Calculated properties

Q: What does r2SCAN+rVV10 give for ZnIn2TiO6 (R3)?
A: The EST (electron) is 0.25 eV and the electron polaron level depth (E_CBM − ε_pol) is 1.06 eV.

Q: What does derived from HSE06, and from the study of self-trapping (r2SCAN, with the carrier's self-interaction removed), with any spin-orbit correction give for K3AgMg4(AsO4)2(PO4)2·4H2O (P1)?
A: The computed energy gap, corrected for any spin-orbit coupling, minus the depth of the self-trapped hole (STH) state measured from the VBM is 2.07 eV.

Q: What does r²SCAN give for K4Li25 (I-43m) (face: (1 0 0)) (remark: with most of the surface rearranged)?
A: The weighted surface energy of the Wulff shape is 0.29 J/m², the flatness of the equilibrium crystal habit is 1, the elongation of the equilibrium crystal shape is 1, the equilibrium crystal shape (ECS) sphericity Ψ is 0.98, the 5 nm particle formation energy is 0.160 eV per atom and the contribution of {100} to the surface area of the equilibrium crystal shape (ECS) is 20 %.

Task: estimate the HSE result for ZnBeO2 (I-42d).
Answer: total magnetic moment per atom 0.00 Bohr magnetons per atom

Task: estimate the r²SCAN result for La5Ge3C(10-12) (P6_3/mcm).
Answer: VBM depth below vacuum 2.42 eV

Q: What does r2SCAN+rVV10 give for Na2Si2Se5 (Cmcm)?
A: The heat of formation is -0.85 eV per atom.

Task: estimate the r2SCAN+rVV10 result for Li2MgZnSb2 (P-4m2).
Answer: incompressibility 44 GPa

Q: What does r²SCAN give for MnFe3O2N3 (P3m1)?
A: The cell volume per atom is 11.2 A^3/atom.

Task: estimate the r2SCAN+U result for V13O16 (I-42m).
Answer: G 67 GPa and Young's modulus E 180 GPa

Q: What does GGA-PBEsol give for Ni5Pt3 (P3m1)?
A: The theoretical density is 14.74 g cm⁻³, the ΔE vs. competing phases is 52 meV atom⁻¹ and the density of states at the Fermi level is 1.61 per eV per atom.

Task: estimate the GGA-PBEsol result for Ir4BeB2P(001) (I4/mcm).
Answer: surface formation energy 1.23 J/m²

Task: estimate the r²SCAN result for Bi2O3 (I-43d).
Answer: cell volume per atom 21.9 A^3/atom
Experimentally, Bi2O3 (P-421c) has a volume of 16.91 Å³/atom (diffraction).

Q: What does r²SCAN give for NiAl6TiO12 (P-1)?
A: The incompressibility is 243 GPa.

Q: What does G0W0 with spin-orbit coupling give for In7AsP6 (R3)?
A: The computed energy gap is 1.25 eV.

Q: What does r²SCAN give for the (001) surface of Ta2Mo16H3Te24 (P-1)?
A: The WF is 4.97 eV.

Q: What does r²SCAN give for Rh14Pt11Sn3 (C2/m) (remark: the magnetic order is undecided)?
A: The maximum on-site magnetic moment is 0.65 Bohr magnetons, the magnetization is 0.00 T, the absolute spin polarisation at the Fermi level is 0.00 % and the energy advantage of parallel spin alignment over the best alternative arrangement is -3 meV per magnetic atom.

Q: What does r2SCAN+rVV10 give for CdInPTe (R3m)?
A: The incompressibility is 54 GPa.

Task: estimate the r²SCAN result for TiCoGa (P-62m).
Answer: heat of formation -0.47 eV per atom

Task: estimate the r2SCAN+rVV10 result for CsSc5Hf2Se6S6 (C2/m).
Answer: weighted surface energy of the Wulff shape 0.41 J/m², Wulff area fraction of the main facet family 52 %, flatness of the equilibrium crystal habit 2.27, elongation of the equilibrium crystal shape 1.09, equilibrium crystal shape (ECS) sphericity Ψ 0.79 and 5 nm particle formation energy -1.847 eV per atom

Task: estimate the GGA-PBEsol result for KSr2VO5 (I4/mcm).
Answer: G 41 GPa and Young's modulus E 101 GPa

Q: What does r²SCAN give for Tm3B5O12 (Pmna)?
A: The theoretical density is 6.92 g cm⁻³ and the ΔE vs. competing phases is 5 meV atom⁻¹.

Q: What does r²SCAN give for Na9CaZr24N36 (Pm)?
A: The total magnetic moment per atom is 0.00 Bohr magnetons per atom.

Task: estimate the r²SCAN result for Na4Zr2Si3O12 (R-3c).
Answer: total magnetic moment per atom 0.00 Bohr magnetons per atom

Q: What does r2SCAN+U+rVV10 give for MnAlI3(02-21) (R-3)?
A: The VBM depth below vacuum is 5.05 eV.